- CsGaS₃ [P2₁/c], neutral Ga self-interstitial (Gaᵢ), periodic cell with 40 atoms: GW (G₀W₀@r²SCAN) (remark: doubtful) calculated largest eigenvalue gap in the neighborhood of the Fermi level 1.859 eV; vs measured: CsGaS3 (P21/c): optical gap = 2.78 eV (at an unstated temperature, by diffuse reflectance spectroscopy, on a powder)
- LiAg₂SbS₄ [I4̄], neutral S vacancy defect (VS), periodic cell with 32 atoms: AM05 calculated largest eigenvalue gap in the neighborhood of the Fermi level 0.852 eV, calculated energy gap between occupied and unoccupied states 0.852 eV
- Cd₆S₅Se [C222], substitutional P impurity at the S site (PS) (site 2 of 3), 1 out of 10: LDA calculated largest eigenvalue gap in the neighborhood of the Fermi level 0.567 eV, calculated energy gap between occupied and unoccupied states 0.000 eV
- Ge₇SbSSe₆Te [P1], mid pair: rVV10 calculated largest eigenvalue gap in the neighborhood of the Fermi level 0.296 eV, calculated energy gap between occupied and unoccupied states 0.000 eV
- Pb₃Zr₂TiO₉ [Cm]: r2SCAN calculated largest eigenvalue gap in the neighborhood of the Fermi level 3.107 eV, calculated energy gap between occupied and unoccupied states 3.107 eV
- Y₆TaNbO₁₄ [C2/m]: TASK calculated largest eigenvalue gap in the neighborhood of the Fermi level 4.069 eV, calculated energy gap between occupied and unoccupied states 4.069 eV
- silica [P2₁2₁2₁], substitutional Fe impurity at the Si site (FeSi) (site 2 of 2), 1 out of 8: r²SCANh calculated largest eigenvalue gap in the neighborhood of the Fermi level 2.315 eV, calculated energy gap between occupied and unoccupied states 1.825 eV, M_tot per cell 4 μ_B, max. atomic spin moment ms 3.186 μ_B; vs measured: undoped SiO2 (phase not stated): band gap = 8.6 eV
- In₂Al₂PAs₃ [Pmm2], substitutional Ge impurity at the P site (GeP), 1 out of 4: r²SCAN-L calculated largest eigenvalue gap in the neighborhood of the Fermi level 1.073 eV, calculated energy gap between occupied and unoccupied states 0.000 eV
- indium germanate [Fd3̄m], substitutional Co impurity at the In site (CoIn), 1 out of 8: HISS calculated largest eigenvalue gap in the neighborhood of the Fermi level 2.225 eV, calculated energy gap between occupied and unoccupied states 2.225 eV, M_tot per cell 4 μ_B, max. atomic spin moment ms 3.232 μ_B; vs measured: undoped In2Ge2O7 (C2/m): band gap = 4.43 eV
- Zr2N2O [I4/mmm], neutral N interstitial, 25-atom cell: HISS calculated largest eigenvalue gap in the neighborhood of the Fermi level 2.892 eV, calculated energy gap between occupied and unoccupied states 2.892 eV, M_tot per cell 1 μ_B, max. atomic spin moment ms 0.388 μ_B
- Ga₂S₂Te [I4₁md], substitutional vanadium impurity at the Ga site, 1 out of 12: HSEsol (remark: doubtful) calculated largest eigenvalue gap in the neighborhood of the Fermi level 1.978 eV
- MgZn₂WO₆ [R3], neutral H interstitial (Hᵢ), periodic cell with 40 atoms: RS-DDH calculated largest eigenvalue gap in the neighborhood of the Fermi level 3.038 eV, calculated energy gap between occupied and unoccupied states 1.414 eV, M_tot per cell 1 μ_B, max. atomic spin moment ms 0.500 μ_B
- ScAlN₂ [Pm]: DD-r²SCANH calculated largest eigenvalue gap in the neighborhood of the Fermi level 4.975 eV, calculated energy gap between occupied and unoccupied states 4.975 eV
- perovskite LaZrNO₂, substitutional C impurity at the N site (CN), 1 out of 8: r²SCAN+D3(BJ) (remark: doubtful) calculated largest eigenvalue gap in the neighborhood of the Fermi level 1.215 eV; vs measured: undoped LaZrNO2 (Pnma): band gap = 2.8 eV
- aluminum nitride [F4̄3m]: BLYP calculated largest eigenvalue gap in the neighborhood of the Fermi level 3.644 eV, calculated energy gap between occupied and unoccupied states 3.644 eV; vs measured: band gap = 5.4 eV (zincblende, indirect)
- monoclinic wolframite scandium niobate: HSE06 calculated largest eigenvalue gap in the neighborhood of the Fermi level 5.205 eV, calculated energy gap between occupied and unoccupied states 5.205 eV; vs measured: band gap = 4.8 eV (monoclinic wolframite-type, powder, UV-vis diffuse reflectance)